First-principles data

formula & space group & system & measured & functional & remark & result \\
\hline
fluorite-type PtGa2 & - & (001) in-plane biaxial strain of +1.6%, no out-of-plane cell relaxation & - & SevenNet-0 (machine-learned potential) & - & wavenumber of the lowest-lying optical phonon at the Brillouin zone centre (negative if imaginary) 119.1 cm-1 \\
Gd3CuSnS7 & P63 & - & - & PBE+U & - & average volume per atom 22.1 Å³ per atom \\
Fe2RhPt3Ni2 & Cmmm & - & - & PBEsol & - & theoretical density 14.65 g/cm^3; mean nearest-neighbor separation 2.605 angstrom; a 7.217 angstrom; b lattice parameter 7.625 angstrom; cell length c 3.779 angstrom; average distance from the Rh site to its 12 nearest neighbors 2.632 angstrom \\
ε-FeSi & P213 & - & smallest direct gap = 0.08 eV (single crystal, 4.2 K, infrared reflectivity and THz spectroscopy) & r2SCAN0 & doubtful: the step to a band edge, which was taken from another method's bands, may not hold here & calculated lowest direct bandgap 2.480 eV \\
Na2LiS3 & Amm2 & - & - & PBE & - & m_e* 0.35 m₀ \\
ReO3-type tungsten(VI) oxide & - & - & a = 3.772 Å (powder); WO3 (P21/c): density = 7.27 g/cm³ (X-ray density) & LDA & - & a 3.786 angstrom; theoretical density 7.093 g/cm^3; mean nearest-neighbor separation 1.893 angstrom; shortest bond length from W to its first coordination sphere 1.893 angstrom; maximum distance from W to its first-shell neighbors 1.893 angstrom \\
SnGe4C & C2 & - & - & SevenNet-l3i5 (machine-learned potential) & without LO-TO splitting & ω_max(Γ) 535 cm-1 \\
rutile (titanium dioxide) & - & uniaxial strain ∥ [001]: -0.8% & unstrained TiO2 (anatase, I41/amd): electron mass = 1 m_e (approximate) & GFN1-xTB (tight binding) & - & m_e* 1.14 m₀ \\
Hg3SiTe & Pmmm & - & - & LDA & doubtful & N(E) within ~0.2 eV of E_F 0.282 states/eV per atom \\
gold(I) sulfate & Fddd & - & - & SevenNet-0+D3(BJ) (machine-learned potential) & - & average volume per atom 16.6 Å³ per atom \\
PdCrO2 & C2/m & uniaxial strain ∥ [010]: -1.5% & - & LDA & - & maximum distance from Cr to its first-shell neighbors 1.932 angstrom; strain averaged over the two transverse directions 0.373 % \\
α-BiI & C2/m & started as C2/m (form 2) & - & vdW-DF-cx & doubtful: it includes the strain energy of another functional's geometry & total energy with respect to the C2/m structure (form 1) -0.220 meV per atom \\
1T-platinum diselenide & P-3m1 & - & volume = 20.18 Å³/atom (diffraction) & optB88-vdW & - & average volume per atom 21.7 Å³ per atom \\
TiSi2NbC4 & P3m1 & under biaxial strain of -0.8% in the (0001) plane & - & RPBE & - & calculated E_gap 0.00 eV \\
Ru3Sb & Pmmn & - & - & PBE & - & N(E) within ~0.2 eV of E_F 0.976 states/eV per atom; shear modulus (VRH average) 68.11 GPa; Young's modulus E in the Hill approximation 185.5 GPa; Poisson's ratio ν_H in the Hill approximation 0.362; polycrystalline P-wave velocity 5.264 km/s; transverse sound velocity v_t of the polycrystalline aggregate 2.450 km/s \\
InGaNAs & R3m & -2% uniaxial strain along [0001] & - & PBE & - & strain averaged over the two transverse directions 0.450 % \\
ScYAl2O6 & Imm2 & - & - & HSE06 & - & calculated E_gap 5.57 eV \\
VO2 & Fm-3m & - & - & PBEsol & - & N(E) within ~0.4 eV of E_F 0.636 states/eV per atom; spin polarisation in the vicinity of the Fermi level 99.66 %; largest local spin magnetic moment μ_spin 1.112 μB; ΔE relative to C2/m 301.0 meV per atom \\
NaMnCl4 & Cmmm & - & - & PW91 & doubtful: it includes the strain energy of another functional's geometry & enthalpy of formation -1.33 eV atom⁻¹ \\
beta-nickel monoaluminide & - & - & - & r2SCAN & - & N(E) within ~0.2 eV of E_F 0.400 states/eV per atom; average electron speed at the Fermi level 7.551 10⁵ m/s; Drude ħω_p (rms average over x, y and z) 7.336 eV; direction-averaged ρλ 7.283 10⁻¹⁶ Ω m² \\
Ta2WCN2 & Amm2 & under biaxial strain of +1.6% in the (100) plane & - & PET-MAD-S 1.6 (machine-learned potential) & - & average volume per atom 11.0 Å³ per atom \\
CaSnO2 & P4mm & - & - & SevenNet-l3i5+D3(BJ) (machine-learned potential) & - & wavenumber of the lowest-lying optical phonon at the Brillouin zone centre (negative if imaginary) 143.3 cm-1 \\
FeCoNi2B4 & Pmm2 & +4.5% [100]/[010] shear strain & - & PBE & - & net spin moment 0.16 μ_B/atom \\
MgZnGe2O6 & R3 & - & - & LDA & - & m_e* 0.28 m₀ \\